{"formula": "rocksalt InTe", "experiment": "a = 6.154 Å; InTe (I4/mcm): density 6.29 g/cm³ (298 K)", "xc": "DFT-r2SCAN", "lattice constant a [Å]": 6.229, "density [g/cm³]": 6.663, "mean distance to the nearest neighbour [Å]": 3.114, "shortest distance from In to its first shell of neighbours [Å]": 3.114, "longest distance from In to its first shell of neighbours [Å]": 3.114}
{"formula": "MoO3-II", "sg": "P21/m", "case": "-1.5% uniaxial strain along [001]", "experiment": "MoO3 (P21/m): a = 3.954, b = 3.687, c = 7.095 Å (on the paper's own axes); unstrained MoO3 (molybdite, orthorhombic, Pnma): density 4.692 g/cm³ (294 K)", "xc": "r2SCAN+rVV10", "lattice constant a [Å]": 3.913, "lattice constant b [Å]": 3.683, "lattice constant c [Å]": 6.970, "density [g/cm³]": 4.896, "mean distance to the nearest neighbour [Å]": 1.755, "shortest distance from O to its first shell of neighbours [Å]": 1.670}
{"formula": "AlB4N5", "sg": "I-4m2", "case": "at 10 GPa", "xc": "DFT-r2SCAN", "lattice constant a [Å]": 2.619, "lattice constant c [Å]": 18.98, "density [g/cm³]": 3.578, "mean distance to the nearest neighbour [Å]": 1.597, "shortest distance from N to its first shell of neighbours [Å]": 1.573, "longest distance from N to its first shell of neighbours [Å]": 1.582}
{"formula": "wurtzite BeS", "sg": "P63mc", "experiment": "BeS (cubic, F-43m): density 2.36 g/cm³ (298 K)", "xc": "DFT-HSE06", "lattice constant a [Å]": 3.423, "lattice constant c [Å]": 5.640, "density [g/cm³]": 2.383, "mean distance to the nearest neighbour [Å]": 2.100, "mean distance from S to its 4 nearest neighbours [Å]": 2.103}
{"formula": "La2AsTe", "sg": "C2/m", "xc": "DFT-r2SCAN", "lattice constant a [Å]": 6.351, "lattice constant b [Å]": 6.345, "lattice constant c [Å]": 6.347, "density [g/cm³]": 6.237, "mean distance to the nearest neighbour [Å]": 3.172, "mean distance from As to its 6 nearest neighbours [Å]": 3.174}
{"formula": "PdPtCo2Si2", "sg": "P4mm", "xc": "DFT-r2SCAN", "lattice constant a [Å]": 3.558, "lattice constant c [Å]": 5.942, "density [g/cm³]": 10.50, "mean distance to the nearest neighbour [Å]": 2.294, "shortest distance from Pd to its first shell of neighbours [Å]": 2.367, "longest distance from Pd to its first shell of neighbours [Å]": 2.970}
{"formula": "cubic CdCsCl3", "experiment": "a = 5.2 Å (diffraction); CdCsCl3 (P63/mmc): density 3.96 g/cm³ (single crystal, measured density)", "xc": "DFT-PBEsol", "lattice constant a [Å]": 5.208, "density [g/cm³]": 4.133, "mean distance to the nearest neighbour [Å]": 2.820}
{"formula": "HgNi", "sg": "Pm-3m", "experiment": "HgNi (AuCu (L1_0) type, P4/mmm): density 15.4 g/cm³ (X-ray density, X-ray diffraction)", "xc": "DFT-r2SCAN", "lattice constant a [Å]": 3.110, "density [g/cm³]": 14.31, "mean distance to the nearest neighbour [Å]": 2.694, "shortest distance from Hg to its first shell of neighbours [Å]": 2.694, "longest distance from Hg to its first shell of neighbours [Å]": 2.694}
{"formula": "GePb2Si2C4Sn", "sg": "P1", "case": "-1% uniaxial strain along [001]", "xc": "DFT-HSE06", "lattice constant a [Å]": 5.095, "lattice constant b [Å]": 6.043, "lattice constant c [Å]": 6.123, "density [g/cm³]": 7.421, "mean distance to the nearest neighbour [Å]": 2.043, "shortest distance from Sn to its first shell of neighbours [Å]": 2.182}
{"formula": "Ba2H3Br", "sg": "P-3m1", "experiment": "a = 4.449, c = 7.545 Å (diffraction)", "xc": "DFT-r2SCAN", "lattice constant a [Å]": 4.457, "lattice constant c [Å]": 7.623, "density [g/cm³]": 4.528, "mean distance to the nearest neighbour [Å]": 2.777, "mean distance from Ba to its 7 nearest neighbours [Å]": 2.769}
{"formula": "Al3BP3As", "sg": "Pmm2", "xc": "DFT-r2SCAN", "lattice constant a [Å]": 3.709, "lattice constant b [Å]": 3.719, "lattice constant c [Å]": 21.76, "density [g/cm³]": 2.872, "mean distance to the nearest neighbour [Å]": 2.274}
{"formula": "γ-Si3N4", "sg": "Fd-3m", "experiment": "a = 7.738 Å (cubic spinel (gamma), powder, quoted from earlier experiment), density 4 g/cm³ (γ)", "xc": "DFT-r2SCAN", "lattice constant a [Å]": 7.730, "density [g/cm³]": 4.034, "mean distance to the nearest neighbour [Å]": 1.803, "shortest distance from N to its first shell of neighbours [Å]": 1.773, "longest distance from N to its first shell of neighbours [Å]": 1.877}
{"formula": "HgCd4S4Te", "sg": "Imm2", "case": "-2% biaxial strain in the (001) plane", "xc": "DFT-HSE06", "lattice constant a [Å]": 4.190, "lattice constant b [Å]": 4.190, "lattice constant c [Å]": 30.79, "density [g/cm³]": 5.568, "mean distance to the nearest neighbour [Å]": 2.578, "shortest distance from S to its first shell of neighbours [Å]": 2.550}
{"formula": "AlWO4", "sg": "Cmmm", "experiment": "AlWO4 (C2/m): density 7.69 g/cm³ (single crystal)", "xc": "DFT-r2SCAN", "lattice constant a [Å]": 6.333, "lattice constant b [Å]": 6.635, "lattice constant c [Å]": 2.827, "density [g/cm³]": 7.682, "mean distance to the nearest neighbour [Å]": 1.896, "shortest distance from O to its first shell of neighbours [Å]": 1.894}
{"formula": "delafossite PdCoO2", "sg": "R-3m", "experiment": "a = 2.83, c = 17.743 Å (delafossite)", "xc": "DFT-r2SCAN", "lattice constant a [Å]": 2.826, "lattice constant c [Å]": 17.75, "density [g/cm³]": 8.006, "mean distance to the nearest neighbour [Å]": 1.919, "shortest distance from O to its first shell of neighbours [Å]": 1.893, "longest distance from O to its first shell of neighbours [Å]": 2.000}
{"formula": "LiNbO3-type MgSiO3", "case": "at 1.5 GPa", "experiment": "MgSiO3 (enstatite, orthorhombic, Pbca) at ambient pressure: density 3.21 g/cm³", "xc": "DFT-r2SCAN", "lattice constant a [Å]": 4.816, "lattice constant c [Å]": 12.40, "density [g/cm³]": 4.015, "mean distance to the nearest neighbour [Å]": 1.801, "shortest distance from Si to its first shell of neighbours [Å]": 1.754, "longest distance from Si to its first shell of neighbours [Å]": 1.854}
{"formula": "Nb2Pt", "sg": "I4/mcm", "case": "at 9 GPa", "xc": "DFT-r2SCAN", "lattice constant a [Å]": 6.307, "lattice constant c [Å]": 5.148, "density [g/cm³]": 12.36, "mean distance to the nearest neighbour [Å]": 2.666, "shortest distance from Nb to its first shell of neighbours [Å]": 2.712, "longest distance from Nb to its first shell of neighbours [Å]": 2.719}
{"formula": "orthorhombic BeSiN2", "sg": "Pna2_1", "case": "-0.8% biaxial strain in the (001) plane", "experiment": "BeSiN2 (Pna21): a = 2.869, c = 4.668 Å (mean value; basic cell, superstructure ignored, on the paper's own axes); unstrained BeSiN2 (Pna21): density 3.24 g/cm³ (298 K, X-ray)", "xc": "DFT-r2SCAN", "lattice constant a [Å]": 4.931, "lattice constant b [Å]": 5.696, "lattice constant c [Å]": 4.684, "density [g/cm³]": 3.288, "mean distance to the nearest neighbour [Å]": 1.734, "shortest distance from Be to its first shell of neighbours [Å]": 1.747}
{"formula": "tetragonal BaO2", "case": "+1.5% uniaxial strain along [110]", "experiment": "unstrained BaO2 (C11, tetragonal, I4/mmm): a = 3.816, c = 6.851 Å; unstrained BaO2 (tetragonal, I4/mmm): density 5.43 g/cm³", "xc": "DFT-HSE06", "lattice constant a [Å]": 3.824, "density [g/cm³]": 5.624, "mean distance to the nearest neighbour [Å]": 1.874, "shortest distance from O to its first shell of neighbours [Å]": 1.468, "longest distance from O to its first shell of neighbours [Å]": 1.468, "mean transverse strain [%]": -0.358}
{"formula": "MgZn5O6", "sg": "P-3m1", "case": "at 6 GPa", "xc": "DFT-r2SCAN", "lattice constant a [Å]": 2.982, "lattice constant c [Å]": 14.59, "density [g/cm³]": 6.610, "mean distance to the nearest neighbour [Å]": 2.104, "shortest distance from Zn to its first shell of neighbours [Å]": 2.111, "longest distance from Zn to its first shell of neighbours [Å]": 2.120}
{"formula": "GaIn2Ag3Te6", "sg": "C2", "xc": "DFT-r2SCAN", "lattice constant a [Å]": 14.57, "lattice constant b [Å]": 6.330, "lattice constant c [Å]": 9.123, "density [g/cm³]": 5.842, "mean distance to the nearest neighbour [Å]": 2.735, "β of the conventional cell [°]": 110.3}
{"formula": "AuCs5O2Se", "sg": "P4/mmm", "xc": "DFT-r2SCAN", "lattice constant a [Å]": 5.899, "lattice constant c [Å]": 9.699, "density [g/cm³]": 4.784, "mean distance to the nearest neighbour [Å]": 2.734, "mean distance from O to its nearest neighbour [Å]": 2.003}
{"formula": "orthorhombic Cu2GeSe3", "case": "-0.5% biaxial strain in the (001) plane", "experiment": "Cu2GeSe3 (Imm2): a = 5.589, c = 5.485 Å (298 K, on the paper's own axes); unstrained Cu2GeSe3 (Imm2): density 5.57 g/cm³", "xc": "DFT-r2SCAN", "lattice constant a [Å]": 3.967, "lattice constant b [Å]": 11.67, "lattice constant c [Å]": 5.572, "density [g/cm³]": 5.623, "mean distance to the nearest neighbour [Å]": 2.383, "shortest distance from Ge to its first shell of neighbours [Å]": 2.372}
{"formula": "Al3Pd2Sr", "sg": "P6/mmm", "xc": "DFT-r2SCAN", "lattice constant a [Å]": 5.577, "lattice constant c [Å]": 4.197, "density [g/cm³]": 5.601, "mean distance to the nearest neighbour [Å]": 2.741}